Computed values

Calculations on Au3La2Pd2 (space group #12) (+1.5% biaxial strain in the (010) plane) with r2SCAN yield a calculated band gap of 0.00 eV. Calculations on Ag2AsCs4P (space group #38) (-0.8% biaxial strain in the (100) plane) with revPBE0 yield a calculated band gap of 2.39 eV. With PBEsol, we obtain for As4BIn3 (space group #38) (on the lattice of In3BP4) a calculated band gap of 0.00 eV. Calculations on Cu3Ga2Ni3 (space group #47) (+3% biaxial strain in the (010) plane) with vdW-DF3-opt2 yield a calculated band gap of 0.00 eV. When SrCuO2 (phase not stated) at ambient pressure is measured, the optical gap is 1.8 eV. With HSE06, we obtain for infinite-layer SrCuO2 (space group P4/mmm) (at 2 GPa) a calculated band gap of 0.00 eV. Calculations on Cu3Au-type Ir3Sc (at 2 GPa) with HSE06 yield a calculated band gap of 0.00 eV. Calculations on V2PtNi3 (space group P4/mmm) with PBEsol yield a calculated band gap of 0.00 eV. Calculations on Si7GeSn6 (space group Imm2) (at 4 GPa) with r2SCAN yield a calculated band gap of 0.00 eV. With sX-LDA, we obtain for RhSbS (space group Pmn21) (on the lattice of RhAsS) a calculated band gap of 0.45 eV. Measurements on ScNbO4 (P2/c) find a band gap of 4.8 eV (monoclinic wolframite-type, powder, UV-vis diffuse reflectance). With evGW@r2SCAN, we obtain for wolframite-type scandium orthoniobate a calculated band gap of 5.99 eV. Calculations on Ba2RuMgN (space group P4/mmm) with HSE06 yield a calculated band gap of 0.00 eV. With LDA (VWN), we obtain for IrMn (space group #123) a calculated band gap of 0.00 eV.